Formula, Symmetry, System, observed, Theory, Result
Cu2NiNb, F-43m, -, -, GGA-PBEsol, density of states within about 0.2 eV of the Fermi energy 0.916 states/eV per atom; Fermi-surface average of vF 2.506 10⁵ m/s
cadmium metaarsenate, P-31m, -, -, HSE06+D3(BJ), computed lowest direct bandgap 4.383 eV
ordered In0.75Ga0.25P, R3m, -, -, PET-OMat-S (machine-learned potential), cell volume per atom 25.0 Å3/atom
Ta2Mo2SeTe7, Pm, +0.75% biaxial strain in the (001) plane, -, r2SCAN+rVV10, cell volume per atom 25.8 Å3/atom
Li2TaNbO6, R-3, +1.5% uniaxial strain along [11-20], -, PET-MAD-S 1.6 (machine-learned potential), energy relative to the unstrained structure 1.558 meV per atom; longitudinal stress in uniaxial tension (+) or compression (−) 3.175 GPa
ordered Sn0.5Ge0.5SSe, -, atomically thin sheet, -, GGA-PBEsol, computed Eg 0.38 eV
ordered Sn0.25Si0.75, P3m1, at p = 1 GPa, -, PET-OMat-S (machine-learned potential), cell volume per atom 23.6 Å3/atom
Bi2SnSe4, I-4m2, -, -, GGA-PBE, enthalpy of formation -0.28 eV atom⁻¹
CSi7, R3, -0.5% strain applied along the [11-20] axis, -, MACE-MPA-0 (machine-learned potential), cell volume per atom 15.8 Å3/atom
Nb2O5, Pmmn, -, "Nb2O5 (orthorhombic T-phase, Pbam): band gap = 3.42 eV (powder, UV-vis spectroscopy)", AM05, computed lowest direct bandgap 2.888 eV
germanium selenide, -, "atomically thin sheet, +1.5% uniaxial strain along the shortest lattice vector", -, GGA-PBEsol, ionization potential (IP) 4.41 eV
Sc4YN5, R-3m, -, -, PET-OMAD-S (machine-learned potential), C44 155.8 GPa; νH 0.185; longitudinal sound speed in the polycrystalline material 9.136 km/s; transverse sound velocity vt of the polycrystalline aggregate 5.681 km/s; θD from elastic constants 820.0 K
GeMoS4, Imma, -, -, PET-MAD-S 1.6 (machine-learned potential), B0 54 GPa
CdPtHf4, C2/m, -, -, GGA-PBE, cell volume per atom 20.7 Å3/atom
LaY3O6, R3, +2.4% biaxial strain in the (0001) plane, -, r²SCAN, orientationally averaged effective hole mass (harmonic average) 2.207 m_0
ordered Hf0.5Zr0.5O2, Pmmn, +2.4% (001) biaxial strain, -, GGA-PBE, maximum first-shell Hf–neighbour separation r_max 2.091 Å; strain perpendicular to the (001) plane -0.846 %